DFT (r2SCAN) run on ordered InP0.25As0.25Sb0.5 (Aem2), at 1 gigapascals finished: lattice constant a = 8.848 Å, b lattice parameter = 8.825 Å, c lattice constant = 12.43 Å, volumetric mass density = 5.534 g cm⁻³, average nearest-neighbor distance = 2.640 Å, shortest As nearest-neighbour distance = 2.626 Å
hybrid DFT (HSE06) run on GaInPAs (Pmm2) finished: lattice constant a = 4.067 Å, b lattice parameter = 4.092 Å, c lattice constant = 5.820 Å, volumetric mass density = 4.979 g cm⁻³, average nearest-neighbor distance = 2.460 Å
DFT (r2SCAN) run on IrCoNi2Al4 (Pmm2) finished: lattice constant a = 2.880 Å, b lattice parameter = 4.108 Å, c lattice constant = 8.208 Å, volumetric mass density = 8.147 g cm⁻³, average nearest-neighbor distance = 2.475 Å
r²SCAN+D3(BJ) run on MoNb2ZrS8 (Imm2) finished: lattice constant a = 3.333 Å, b lattice parameter = 24.34 Å, c lattice constant = 5.833 Å, volumetric mass density = 4.418 g cm⁻³, average nearest-neighbor distance = 2.459 Å
DFT (r2SCAN) run on Ni3Co3Ru (R3m) finished: lattice constant a = 2.527 Å, c lattice constant = 42.82 Å, volumetric mass density = 9.549 g cm⁻³, average nearest-neighbor distance = 2.473 Å, shortest Ni nearest-neighbour distance = 2.466 Å, maximum distance from Ni to its first-shell neighbors = 2.527 Å
DFT (r2SCAN) run on PbTl2HgBr4 (C2/m), (100) in-plane biaxial strain of -1.5% finished: lattice constant a = 14.16 Å, b lattice parameter = 4.463 Å, c lattice constant = 9.315 Å, volumetric mass density = 6.870 g cm⁻³, average nearest-neighbor distance = 3.130 Å, shortest Hg nearest-neighbour distance = 3.520 Å
DFT (PBEsol) run on Co3Cr (Pm-3m) finished: lattice constant a = 3.430 Å, volumetric mass density = 9.411 g cm⁻³, average nearest-neighbor distance = 2.426 Å
DFT (r2SCAN) run on thortveitite-type Mg2As2O7, uniaxially strained by -1% along [010] finished: lattice constant a = 6.546 Å, b lattice parameter = 8.452 Å, c lattice constant = 4.801 Å, volumetric mass density = 3.986 g cm⁻³, average nearest-neighbor distance = 1.750 Å, shortest O nearest-neighbour distance = 1.680 Å [lab value: Mg2As2O7 (C2/m): a = 6.567, b = 8.524, c = 4.739 Å (X-ray diffraction, on the paper's own axes); unstrained Mg2As2O7 (thortveitite type, C2/m): density = 4.004 g/cm³ (X-ray density)]
r²SCAN+rVV10 run on W3NbSe5Te3 (P3m1), uniaxially strained by -1.5% along [0001] finished: lattice constant a = 3.428 Å, c lattice constant = 26.55 Å, volumetric mass density = 8.741 g cm⁻³, average nearest-neighbor distance = 2.598 Å, shortest Se nearest-neighbour distance = 2.544 Å, maximum distance from Se to its first-shell neighbors = 2.567 Å
DFT (r2SCAN) run on ordered Ta0.1Nb0.9 (P4/mmm) finished: lattice constant a = 3.300 Å, c lattice constant = 16.50 Å, volumetric mass density = 9.399 g cm⁻³, average nearest-neighbor distance = 2.855 Å, shortest Nb nearest-neighbour distance = 2.851 Å, maximum distance from Nb to its first-shell neighbors = 2.866 Å
DFT (r2SCAN) run on RuB (P-6m2), at 1.5 GPa finished: lattice constant a = 2.854 Å, c lattice constant = 2.844 Å, volumetric mass density = 9.258 g cm⁻³, average nearest-neighbor distance = 2.177 Å, shortest B nearest-neighbour distance = 2.177 Å, maximum distance from B to its first-shell neighbors = 2.177 Å [lab value: RuB (WC type, P-6m2) at ambient pressure: a = 2.852, c = 2.855 Å]
PBE+U run on Ni5EuAsP2 (Cmcm) finished: lattice constant a = 3.667 Å, b lattice parameter = 11.85 Å, c lattice constant = 11.63 Å
DFT (r2SCAN) run on CdMgGe (F-43m), uniaxially strained by +1.5% along [111] finished: lattice constant a = 6.432 Å, volumetric mass density = 5.227 g cm⁻³, average nearest-neighbor distance = 2.777 Å, shortest Cd nearest-neighbour distance = 2.777 Å, maximum distance from Cd to its first-shell neighbors = 2.809 Å, mean lateral strain ε_lat = -0.335 %
DFT (PBEsol) run on In3Ga3P2Sb4 (Cm) finished: lattice constant a = 7.417 Å, b lattice parameter = 12.95 Å, c lattice constant = 7.487 Å, volumetric mass density = 5.385 g cm⁻³, average nearest-neighbor distance = 2.535 Å, β (conventional cell) = 109.0 degrees
DFT (r2SCAN) run on FeHgC4N4S4 (I-4) finished: lattice constant a = 11.26 Å, c lattice constant = 4.388 Å, volumetric mass density = 2.916 g cm⁻³, average nearest-neighbor distance = 1.462 Å
DFT (r2SCAN) run on Ti2LaNaO6 (P4/mmm), at 7.5 gigapascals finished: lattice constant a = 3.819 Å, c lattice constant = 7.741 Å, volumetric mass density = 5.201 g cm⁻³, average nearest-neighbor distance = 2.059 Å, shortest Na nearest-neighbour distance = 2.700 Å, maximum distance from Na to its first-shell neighbors = 2.805 Å
DFT (PBEsol) run on GdOCl (P4/nmm), -3% uniaxial strain along [001] finished: lattice constant a = 3.941 Å, c lattice constant = 6.443 Å, volumetric mass density = 6.928 g cm⁻³, average nearest-neighbor distance = 2.482 Å, shortest Cl nearest-neighbour distance = 2.912 Å, maximum distance from Cl to its first-shell neighbors = 3.941 Å [lab value: unstrained GdOCl (PbFCl type, P4/nmm): a = 3.95, c = 6.672 Å]
DFT (r2SCAN) run on TaC (P-62m) finished: lattice constant a = 5.300 Å, c lattice constant = 3.001 Å, volumetric mass density = 13.17 g cm⁻³, average nearest-neighbor distance = 2.164 Å, shortest C nearest-neighbour distance = 2.145 Å, maximum distance from C to its first-shell neighbors = 2.202 Å [lab value: TaC (NaCl type, Fm-3m): density = 14.5 g/cm³ (X-ray density)]
DFT (r2SCAN) run on FeMn3Hf2 (R-3m) finished: lattice constant a = 4.982 Å, c lattice constant = 12.01 Å, volumetric mass density = 11.15 g cm⁻³, average nearest-neighbor distance = 2.604 Å
hybrid DFT (HSE06) run on alpha-BaZrP2O8 (C2/m) finished: lattice constant a = 8.662 Å, b lattice parameter = 5.314 Å, c lattice constant = 7.905 Å, volumetric mass density = 3.824 g cm⁻³, average nearest-neighbor distance = 1.676 Å, β (conventional cell) = 92.70 degrees [lab value: a = 8.563, b = 5.308, c = 7.896 Å (298 K, powder X-ray diffraction, on the paper's own axes)]
DFT (r2SCAN) run on Pd2Ir (I4/mmm), at 12 gigapascals finished: lattice constant a = 2.718 Å, c lattice constant = 11.42 Å, volumetric mass density = 15.95 g cm⁻³, average nearest-neighbor distance = 2.686 Å, shortest Ir nearest-neighbour distance = 2.686 Å, maximum distance from Ir to its first-shell neighbors = 2.718 Å
DFT (r2SCAN) run on SnCuNi2 (Fm-3m), at 4 gigapascals finished: lattice constant a = 5.872 Å, volumetric mass density = 9.831 g cm⁻³, average nearest-neighbor distance = 2.543 Å, average of the 8 shortest interatomic distances from the Ni site = 2.543 Å [lab value: SnCuNi2 (Fm-3m) at ambient pressure: a = 5.932 Å (diffraction)]
r²SCAN+rVV10 run on TaPtF6 (C2/m), (100) in-plane biaxial strain of -2.4% finished: lattice constant a = 8.522 Å, b lattice parameter = 5.903 Å, c lattice constant = 4.826 Å, volumetric mass density = 7.101 g cm⁻³, average nearest-neighbor distance = 1.946 Å, shortest Pt nearest-neighbour distance = 2.158 Å
r²SCAN+rVV10 run on IrMnO4 (P2/m), (100) in-plane biaxial strain of +2% (remark: doubtful) finished: lattice constant a = 4.542 Å, b lattice parameter = 3.056 Å, c lattice constant = 5.249 Å, volumetric mass density = 7.667 g cm⁻³, average nearest-neighbor distance = 1.949 Å, shortest Mn nearest-neighbour distance = 1.925 Å
HSE06+D3 run on SiCl3 (R-3), at 1 gigapascals finished: lattice constant a = 6.123 Å, c lattice constant = 20.45 Å, volumetric mass density = 2.018 g cm⁻³, average nearest-neighbor distance = 2.023 Å, shortest Cl nearest-neighbour distance = 2.023 Å, maximum distance from Cl to its first-shell neighbors = 2.023 Å
DFT (r2SCAN) run on Cu2Pt3Rh2 (R3m), at 16 gigapascals finished: lattice constant a = 2.671 Å, c lattice constant = 44.80 Å, volumetric mass density = 16.52 g cm⁻³, average nearest-neighbor distance = 2.568 Å, shortest Rh nearest-neighbour distance = 2.542 Å, maximum distance from Rh to its first-shell neighbors = 2.700 Å
DFT (r2SCAN) run on ordered Ba1.5Sr0.5CuO3 (C2) finished: lattice constant a = 5.557 Å, b lattice parameter = 12.89 Å, c lattice constant = 5.550 Å, volumetric mass density = 6.065 g cm⁻³, average nearest-neighbor distance = 2.156 Å, β (conventional cell) = 95.73 degrees
HSE06+D3 run on SO2Cl2 (Fdd2) finished: lattice constant a = 10.60 Å, b lattice parameter = 15.43 Å, c lattice constant = 5.455 Å, volumetric mass density = 2.010 g cm⁻³, average nearest-neighbor distance = 1.639 Å, shortest O nearest-neighbour distance = 1.408 Å
hybrid DFT (HSE06) run on Al6Si5 (R-3c), at 20 gigapascals finished: lattice constant a = 10.56 Å, c lattice constant = 10.99 Å, volumetric mass density = 2.837 g cm⁻³, average nearest-neighbor distance = 2.321 Å, shortest Si nearest-neighbour distance = 2.276 Å, maximum distance from Si to its first-shell neighbors = 2.472 Å
DFT (r2SCAN) run on SnZrCa2PN3 (Pm) finished: lattice constant a = 6.343 Å, b lattice parameter = 3.378 Å, c lattice constant = 6.372 Å, volumetric mass density = 4.720 g cm⁻³, average nearest-neighbor distance = 2.283 Å, β (conventional cell) = 110.7 degrees
r²SCAN+D3(BJ) run on TiSnZr2Te8 (C2/m), (001) in-plane biaxial strain of +3% finished: lattice constant a = 14.32 Å, b lattice parameter = 8.276 Å, c lattice constant = 8.160 Å, volumetric mass density = 5.843 g cm⁻³, average nearest-neighbor distance = 2.859 Å, shortest Ti nearest-neighbour distance = 2.800 Å
DFT (r2SCAN) run on AlCuS2 (P-4m2) finished: lattice constant a = 3.706 Å, c lattice constant = 5.323 Å, volumetric mass density = 3.512 g cm⁻³, average nearest-neighbor distance = 2.276 Å [lab value: AlCuS2 (chalcopyrite, I-42d): density = 3.47 g/cm³]